1T-VSe2 (P-3m1) by DFT (r2SCAN) => lattice constant c 6.388 Å [lab value: a = 3.35, c = 6.12 Å (1T)]
zircon-type lutetium(III) phosphate by revPBE+D3 => second-order elastic constant C$_{33}$ 361 GPa, second-order elastic constant C$_{44}$ 81.0 GPa, second-order elastic constant C$_{66}$ 20.4 GPa [lab value: C33 = 382 GPa (Brillouin scattering), C44 = 84.6 GPa (Brillouin scattering), C66 = 21.7 GPa (Brillouin scattering)]
hexagonal close-packed elemental ruthenium by DFT (r2SCAN) => atomization energy per atom 6.30 eV atom⁻¹ [lab value: cohesive energy = 6.63 eV per atom (standard atomization enthalpy)]
ε-tellurium(IV) iodide, on the r2SCAN+rVV10 structure by HISS => calculated minimum direct band gap 2.46 eV
Mn7SiO12 (I41/acd) by revPBE => cell length a 9.609 Å, lattice constant c 18.842 Å [lab value: a = 9.44, c = 18.76 Å (braunite)]
hexagonal close-packed lutecium by DFT (LDA) => bulk elastic modulus 55 GPa [lab value: bulk modulus = 47.6 GPa (CRC handbook value)]
Zn3P2S8 (P-4n2) by AM05 => V/N 21.2 Å^3/atom [lab value: volume = 21.31 Å³/atom (diffraction)]
Ca2CuO3 (Immm) by HSEsol => modulus of elasticity in shear (isotropic) 74.6 GPa, isotropic Young's modulus 188 GPa, ν (polycrystalline) 0.261, second-order elastic constant C$_{11}$ 201 GPa, second-order elastic constant C$_{12}$ 39.8 GPa, second-order elastic constant C$_{13}$ 49.2 GPa